Calculated properties

Hf2Hg2O (space group No. 164)
functional: DFT-r2SCAN
mean atomic volume: 17.7 Å³/atom

Ir4Ga3Si (space group No. 229)
functional: DFT-r2SCAN
remark: the magnetic order is undecided
highest magnetic moment on any atom: 0.23 μ_B
saturation magnetic polarisation Js: 0.10 T
modulus of the electron spin polarization P(EF): 61 %
ferromagnetic stabilization energy relative to the lowest competing magnetic order: 4 meV per magnetic atom

PrHoAl4 (space group No. 191)
functional: BEEF-vdW
formation enthalpy: -0.49 eV atom⁻¹

GeSe (space group Cmc21)
functional: r²SCAN+D4
density ρ: 5.20 g/cc
E_hull (compound itself excluded from the hull): 25 meV/atom
measured: GeSe (Pnma): density 5.6 g/cm³

CsRb2KF4 (space group No. 123)
functional: DFT-r2SCAN
self-trapping energy EST of a hole: 0.95 eV
hole polaron level above the VBM: 2.57 eV

YAgSe2 (space group No. 62)
functional: r²SCAN+rVV10
density ρ: 5.85 g/cc
E_hull (compound itself excluded from the hull): 15 meV/atom
atomisation energy per atom: 4.64 eV atom⁻¹
measured: YAgSe2 (orthorhombic, AgErSe2 type, P212121): density 5.79 g/cm³ (X-ray density)

niobium-doped MoS2 containing 30 mol% WS2, with a dopant concentration of 10^20.7 cm⁻³, after growth in 10^−4 bar of hydrogen at 1100 °C and anion share 0.88 followed by annealing at 675 °C
functional: VASP (PBEsol with hybrid band edges)
remark: hydrogen from H2 or its compound with the anion, whichever gives it the lower chemical potential; an upper limit
log₁₀(compensating charge density/cm⁻³): 12

CsPtSi (space group P4/nmm)
functional: DFT-PBE
density ρ: 5.21 g/cc
atomisation energy per atom: 4.04 eV atom⁻¹
total DOS at the Fermi energy: 0.60 per eV per atom

SnSe with 10^18.1 sodium dopant atoms per cubic centimetre, synthesized at 200 °C with the anion share set to 1
functional: our DFT code (r²SCAN)
remark: in holes, at the solubility limit
log10 doping limit (cm⁻³): 19.57

brucite Mg(OH)2
functional: DFT-HSE06
calculated direct band gap: 6.45 eV

ZrVAs (space group No. 139), (001)-oriented surface
functional: r²SCAN+rVV10
E_surf: 1.86 J m-2

La2Cu3As3 (space group No. 182)
functional: DFT-r2SCAN
K0: 75 GPa

CdSc2S4 (space group No. 227)
functional: DFT-HSE06
calculated direct band gap: 1.97 eV
measured: band gap 2.3 eV (spinel)

CsRh2Si2 (space group I4/mmm)
functional: DFT-PBE
mean atomic volume: 24.7 Å³/atom

Mg2ZnO3 (space group No. 164)
functional: DFT-r2SCAN
net spin moment: 0.00 μB per atom

germanium containing 10^19.4 gallium atoms per cm³ as grown in a 10^−3.5 bar hydrogen ambient at 900 °C
functional: VASP (PBEsol with hybrid band edges)
log₁₀ of the hole density in cm⁻³: 19.40
log₁₀(compensating charge density/cm⁻³): 12.25

NbS2I2 (space group No. 2)
functional: r²SCAN+rVV10
net spin moment: 0.00 μB per atom

four-coordinate vacancy with two Y neighbors in the polar phase of HfO2 at a relative chemical potential Δμ(O) of −3 eV
functional: VASP (PBEsol, Makov-Payne)
trap depth of the first electron: 1.47 eV
vertical trap depth of the first electron: 2.53 eV
effective correlation energy U_eff: 0.546 eV

H3CO–Si(O)–O–Si–SH surface dimer at +1% strain
functional: VASP (PBE, initial state)
ΔBE(O 1s): -0.33 eV
2p core-level shift (CLS) of the left silicon atom: 0.76 eV
right-atom Si 2p core level shift: 0.81 eV

ScTiSbO6 (space group No. 149)
functional: a learned potential, which relaxed it where DFT didn't
volume after relaxation with a machine-learning potential only: 11.24 Å³/atom
formation energy from geometry optimization with a machine learning interatomic potential alone: -2.817 eV atom⁻¹
energy above hull after MLIP-only relaxation: 54 meV/atom

GaAlO3 (space group Pna21)
functional: DFT-HSE06
calculated direct band gap: 5.27 eV
measured: GaAlO3 (alloy, R-3c): band gap 6.45 eV (film, XPS energy-loss onset)

Cs2SnO2 (space group P21/m), (20-1) surface
functional: vdW-DF-cx
E_surf: 0.33 J m-2

KBi2CuTe4 (space group P2/m), element: Cu, temperature: 600, vacancies: 0
functional: PET-MAD corrected by r²SCAN, by classical dynamics
log10 tracer self-diffusion coefficient of copper at 600 K with no defects introduced (DFT-corrected force-field MD, value or upper bound): -5.29 cm²/s
log₁₀ Cu-ion conductivity (or upper bound) of the defect-free crystal at 600 K from MD with a DFT-corrected potential: -1.15 S/cm
Cu diffusion activation energy Ea (pristine crystal, MD with a DFT-corrected MLIP): -0.06 eV

TbCuAs2 (space group P4/nmm)
functional: DFT-r2SCAN
density ρ: 8.26 g/cc
E_hull (compound itself excluded from the hull): -37 meV/atom
total DOS at the Fermi energy: 0.19 per eV per atom

Sr2ThC6 (space group No. 2)
functional: r²SCAN+rVV10
density ρ: 4.91 g/cc
E_hull (compound itself excluded from the hull): 46 meV/atom
atomisation energy per atom: 6.46 eV atom⁻¹
total DOS at the Fermi energy: 0.23 per eV per atom

tetragonal Mo5Si3 (space group No. 140)
functional: DFT-PBE
mean atomic volume: 14.4 Å³/atom
measured: volume 14.17 Å³/atom (diffraction)

K3TlI4 (space group No. 221)
functional: DFT-HSE06
calculated direct band gap: 3.30 eV

ReTeS (space group No. 216)
functional: r²SCAN+rVV10
net spin moment: 0.00 μB per atom

BaLuPt2 (space group No. 59), (001)-oriented surface
functional: DFT-r2SCAN
workfunction: 1.65 eV

InZr2SbO8 (space group No. 12)
functional: DFT-HSE06
calculated E_gap: 4.00 eV

SiH3(CN)
functional: VASP (PBE-MBD)
E_latt: 64.9 kJ mol⁻¹
Vm: 46.4 cm³/mol
density ρ: 1.23 g/cc

La2O2Se (space group No. 164), (01-11)-oriented surface
functional: the study of adsorption in HSE06+D4 (starting from r²SCAN+rVV10's structures)
ΔE_ads(CO) at the HSE06-D4 level: -0.38 eV